Computed values

LDA gives Pd2NiIn (space group P4/mmm) a cell volume per atom of 14.2 Å^3/atom.
r2SCAN gives SnSe (space group P-6m2) a cell volume per atom of 27.4 Å^3/atom. When SnSe (Fm-3m) is measured, the volume is 27.27 Å³/atom (diffraction).
PBEsol predicts that Zn2HgCdS4 (space group I-42m) has a cell volume per atom of 22.0 Å^3/atom.
EAM (force field) predicts that NiCoTa4 (space group Cccm) has a cell volume per atom of 15.6 Å^3/atom.
r2SCAN+D3(BJ) predicts that CaH2 (space group P42/mnm) has a cell volume per atom of 15.5 Å^3/atom. As measured, CaH2 (Pnma) has a volume of 12.23 Å³/atom (293 K, diffraction).
PET-OMat-S (machine-learned potential) predicts that Ga4Co2Fe (space group I4/mmm) ((001) biaxial strain, ε = +2.4%) has a cell volume per atom of 13.7 Å^3/atom.
PBEsol gives SnCdO3 (space group R-3c) ((0001) biaxial strain, ε = -2%) a cell volume per atom of 12.2 Å^3/atom.
PBEsol predicts that L12 Co3Ti (space group Pm-3m) (uniaxial strain ∥ [111]: +1.5%) has a cell volume per atom of 11.3 Å^3/atom. Experiment gives unstrained Co3Ti (Pm-3m) a volume of 11.38 Å³/atom (diffraction).
r2SCAN gives Al4Cu3La2Mg (space group P-4m2) ((100) biaxial strain, ε = -1.2%) a cell volume per atom of 19.6 Å^3/atom.
LDA gives ScAuHg (space group P4/mmm) a cell volume per atom of 18.6 Å^3/atom.
SevenNet-0 (machine-learned potential) predicts that TiAsO4F (space group C2/m) has a cell volume per atom of 14.2 Å^3/atom.
rev-vdW-DF2 predicts that CaLiCl3 (space group Cmc21) has a cell volume per atom of 22.2 Å^3/atom.
r2SCAN predicts that FeB-type MnB (space group Pnma) has a cell volume per atom of 8.3 Å^3/atom. In experiments on it, the volume is 8.59 Å³/atom (300 K, diffraction).
r2SCAN predicts that As3Al2N3P2 (space group Cm) has a cell volume per atom of 17.0 Å^3/atom.
r2SCAN gives Mg2Cd8S6TeSe3 (space group Pm) (at 2 GPa) a cell volume per atom of 26.0 Å^3/atom.
HSE06 predicts that Pb5MgSe3Te3 (space group P3m1) has a cell volume per atom of 30.3 Å^3/atom.